Task: estimate the HSE result for Ta on the Y site (Ta$_\text{Y}$) in yttrium orthovanadate (YVO$_{4}$) (space group C2/c) (1 of 4 replaced) (remark: doubtful).
Answer: computed largest energy gap near the Fermi level 2.089 eV
In experiments on undoped YVO4 (I41/amd), the band gap is 3.78 eV (optical absorption).

Task: estimate the HLE17 result for a nanosheet of ordered Hf$_{0.8}$Ti$_{0.2}$S$_{0.2}$Se$_{1.8}$.
Answer: ionization potential 7.2 eV